Computed values

Experiment gives unstrained CsNbWO6 (alloy, Fd-3m) a band gap of 3.5 eV (diffuse reflectance). When CsNbWO6 (Imma) (+4.5% biaxial strain in the (100) plane, other dimensions held) is calculated with r2SCANh, the calculated energy band gap is 3.62 eV. Measurements on Co3C (Pnma) find a formation enthalpy of 3.95 kcal/mol (298 K). We ran WC on Co3C (Pnma) (remark: doubtful: it includes the strain energy of another functional's geometry) and found that its enthalpy of formation is 0.09 eV per atom.